Computed values

formula & space group & case & functional & result & measured \\
\hline
Fe3Ge & Pm-3m & -0.8% biaxial strain in the (001) plane & LDA+SOC & DOS within ~0.2 eV of EF 0.945 states/eV per atom; maximum atom-resolved spin moment 2.112 Bohr magnetons; magnitude of the largest atomic orbital magnetic moment 0.071 Bohr magnetons & unstrained Fe3Ge (Pm-3m): ordered moment = 2.2 μB (for Fe, by magnetisation measurements) \\
Pb4GeSn3 & Amm2 & -2.4% biaxial strain in the (010) plane & LDA & DOS within ~0.2 eV of EF 0.163 states/eV per atom; energy difference ΔE with respect to the unstrained lattice 9.012 meV atom⁻¹; average in-plane normal stress (+ tensile, − compressive) -1.672 GPa & - \\